Calculations on AlBN<sub>2</sub> (#156) (-1.6% (0001) biaxial strain) with PBE yield a mean clamped-ion dielectric constant of 4.900.
Calculations on iron monosilicide (#194) (NiAs-type starting geometry) with SevenNet-l3i5 (machine-learned potential) yield a K<sub>0</sub> of 225 GPa. When FeSi (phase not stated) is measured, the bulk modulus is 172 GPa (isothermal, K' fixed at 4.0, P-V-T X-ray diffraction).
With PET-OMat-S+D3(BJ) (machine-learned potential), we obtain for MoSSe (#186) a mean atomic volume of 18.5 Å³ per atom.
Calculations on Ga<sub>2</sub>AlP<sub>3</sub> (#156) (+2.4% biaxial strain in (0001), no Poisson relaxation) with GFN1-xTB (tight binding) yield a lowest optical phonon frequency at Γ (imaginary shown as negative) of 46.71 cm^-1.
With r2SCAN, we obtain for ordered TiGa<sub>0.25</sub>Al<sub>0.75</sub> (#65) a mean density of states in a window of roughly ±0.2 eV centred on E<sub>F</sub> of 0.754 states/eV per atom.
With GFN1-xTB (tight binding), we obtain for beta-Si3N4 (P63/m) a calculated minimum vertical band gap of 5.210 eV. When Si3N4 (γ, spinel, Fd-3m) is measured, the band gap is 5.05 eV.
Calculations on InBNSb (R3m) (+0.75% uniaxial strain along [11-20]) with PBEsol yield an avg. transverse strain ε<sub>T</sub> of -0.179 %.
With PET-MAD-S 1.6 (machine-learned potential), we obtain for Li<sub>2</sub>RhAl (#216) a lowest optical phonon frequency at Γ (imaginary shown as negative) of 230.2 cm^-1.
With LDA, we obtain for Sc3CoC4 (Immm) (-2% biaxial strain in the (001) plane) a mean density of states in a window of roughly ±0.2 eV centred on E<sub>F</sub> of 0.393 states/eV per atom.
Calculations on PbSiGe<sub>2</sub> (#156) with r2SCAN+rVV10 yield a Fermi-level density of states of 0.100 states/eV per atom.
With r2SCAN, we obtain for NiWO4 (P2/c) (+1.5% biaxial strain in the (001) plane, other dimensions held) a direction-averaged hole mass m<sub>h</sub> (harmonic mean) of 2.366 m0, a highest spin magnetic moment among all atomic sites of 1.680 Bohr magnetons, a strain energy of 5.104 meV/atom and an average in-plane normal stress (+ tensile, − compressive) of 5.387 GPa. Experiment gives unstrained NiWO4 (P2/c) an ordered moment of 2.25 μB (single crystal, for Ni, single-crystal neutron diffraction).
With GW (G₀W₀@PBE), we obtain for orthorhombic perovskite BTO (+1.2% (001) biaxial strain) a calculated minimum vertical band gap of 4.180 eV. When unstrained BaTiO3 (tetragonal, P4mm) is measured, the smallest direct gap is 3.05 eV (single crystal, 298 K, from k^2 extrapolation, optical absorption edge).
With SCAN, we obtain for ZrRuCo<sub>5</sub>Ge<sub>6</sub> (#35) (remark: doubtful: it includes the strain energy of another functional's geometry) an enthalpy of formation of -0.31 eV atom⁻¹.
With MEAM (force field), we obtain for Co<sub>5</sub>Pd<sub>3</sub> (#6) a K<sub>0</sub> of 237 GPa.
With optB86b-vdW, we obtain for MoReS<sub>4</sub> (#187) (pressure: 1 GPa) a mean density of states in a window of roughly ±0.2 eV centred on E<sub>F</sub> of 0.578 states/eV per atom, a spin polarization near the Fermi level of 15.67 % and a highest spin magnetic moment among all atomic sites of 0.372 Bohr magnetons.
With r2SCAN, we obtain for ScInO<sub>3</sub> (#8) (remark: without LO-TO splitting) a top zone-centre optical mode of 667 cm^-1.
With LDA, we obtain for SnSi<sub>2</sub>C<sub>3</sub> (#119) (+2.4% (001) biaxial strain) a mean atomic volume of 12.0 Å³ per atom.
Calculations on Cd<sub>2</sub>TiSnO<sub>6</sub> (#146) (+2% (0001) biaxial strain) with LAK (remark: doubtful) yield a direction-averaged hole mass m<sub>h</sub> (harmonic mean) of 1.629 m0.
With PBEsol, we obtain for W2MoO9 (Cmmm) an enthalpy of formation of -2.08 eV atom⁻¹.
Calculations on CoAl7 (P-6m2) with PBE yield a magnetic moment per atom of 0.05 μB per atom.
With PW91, we obtain for GeBiSbTe4 (I-4m2) (at 0.5 GPa) a mean atomic volume of 33.6 Å³ per atom.
With PBE, we obtain for Cs<sub>2</sub>FeCdC<sub>6</sub>N<sub>6</sub> (#225) an a of 10.81 angstrom, a theoretical density of 3.101 g/cm^3 and an average nearest-neighbour interatomic distance of 1.629 angstrom.
Calculations on Hf<sub>3</sub>Ta<sub>5</sub>Si<sub>8</sub> (#6) with PBE yield a mean density of states in a window of roughly ±0.4 eV centred on E<sub>F</sub> of 0.478 states/eV per atom.
With PBE+D3(BJ), we obtain for CdSn<sub>5</sub>O<sub>6</sub> (#8) a Cd-site bond length averaged over the 4 nearest neighbours of 2.341 angstrom.